DFT results

| Compound | Space group | System | Theory | Remark | Highest optical phonon frequency at Γ [cm⁻¹] | experimental value |
|---|---|---|---|---|---|---|
| Al<sub>2</sub>OTi<sub>6</sub> | Fm-3m | - | DFT (LDA) | without LO-TO splitting | 524 | - |
| C<sub>4</sub>Ge<sub>2</sub>Si<sub>5</sub>Sn | P3m1 | - | DFT-PBEsol | without LO-TO splitting | 802 | - |
| GeSbV | I4mm | constrained to the VGeAs lattice | HSEsol | without LO-TO splitting | 329 | - |
| D019 WCo3 | P63/mmc | -1% biaxial strain in the (0001) plane | EAM (force field) | without LO-TO splitting | 297 | - |
| CaSn2 | P-3m1 | - | vdW-DF2 | without LO-TO splitting | 135 | - |
| Al<sub>2</sub>MgSe<sub>4</sub> | I-42m | - | DFT-PBEsol | without LO-TO splitting | 411 | - |
| O<sub>6</sub>PbRuSc<sub>2</sub> | R3 | (0001) plane strained biaxially by +2%, remaining dimensions unchanged | DFT-PBEsol | without LO-TO splitting | 588 | - |
| S<sub>2</sub>Zr | P6<sub>3</sub>mc | (0001) plane strained biaxially by -4.5%, remaining dimensions unchanged | r2SCAN+D3(BJ) | without LO-TO splitting | 391 | unstrained S2Zr (1T trigonal, P-3m1): highest zone-centre phonon = 334 cm⁻¹ (300 K, micro-Raman spectroscopy) |
| MgScZnSn | F-43m | - | DFT-PBEsol | without LO-TO splitting | 208 | - |
| CuSi | Immm | at 7.5 GPa | DFT-PBEsol | without LO-TO splitting | 466 | - |
| ordered CdS0.2Se0.2Te0.6 | R3m, no. 160 | under uniaxial strain of +0.8% in the [0001] direction | PET-OMAD-S (machine-learned potential) | without LO-TO splitting | 266 | - |
| Mo<sub>6</sub>Ta | R-3m | (0001) biaxial strain, ε = +2% | EAM (force field) | without LO-TO splitting | 254 | - |
| Al<sub>3</sub>CuTa<sub>4</sub> | P3m1 | - | SevenNet-l3i5 (machine-learned potential) | without LO-TO splitting | 371 | - |
| B<sub>2</sub>NiY | Amm2 | +2.25% strain along the [100] axis, no transverse cell relaxation | CHGNet 0.3.0 (machine-learned potential) | without LO-TO splitting | 877 | - |
| RuTaW<sub>2</sub> | C2/m | - | DFT-PBEsol | without LO-TO splitting | 228 | - |
| SrZnO2 | R-3m | - | rigid-ion Morse (force field) | doubtful: it relaxed to a cell whose proportions differ from the given one's by over 8%; without LO-TO splitting | 792 | - |
| PtRu | P4/mmm | applied [100]–[001] shear of +3.6% | optB88-vdW | without LO-TO splitting | 207 | - |
| wurtzite InP | P6<sub>3</sub>mc | -2.4% strain along the [11-20] axis, no transverse cell relaxation | MACE-MPA-0 (machine-learned potential) | without LO-TO splitting | 325 | unstrained InP (zinc blende (B3), F-43m): highest zone-centre phonon = 306.9 cm⁻¹ (confocal micro-Raman) |
| NO<sub>3</sub>Tl | R3m | - | MACE-MPA-0 (machine-learned potential) | doubtful: it relaxed to a cell whose proportions differ from the given one's by over 8%; without LO-TO splitting | 1290 | - |
| cinnabar (HgS) | - | - | DFT-r2SCAN | without LO-TO splitting | 344 | highest zone-centre phonon = 342 cm⁻¹ (Raman and infrared spectroscopy) |
| Ga3Al2N4Sb | R3m | - | DFT-PBEsol | without LO-TO splitting | 761 | - |
| Zn2HgSe2Te | Cm | - | PET-MAD-S 1.6 (machine-learned potential) | without LO-TO splitting | 211 | - |
| orthorhombic CdP<sub>2</sub> | - | - | PET-OMAD-S (machine-learned potential) | without LO-TO splitting | 458 | CdP2 (P43212): highest zone-centre phonon = 465.7 cm⁻¹ (single crystal, infrared reflectance) |
| Al<sub>2</sub>As<sub>4</sub>In<sub>4</sub>NSb | Pm | +0.5% uniaxial strain parallel to [100] | DFT-PBEsol | without LO-TO splitting | 486 | - |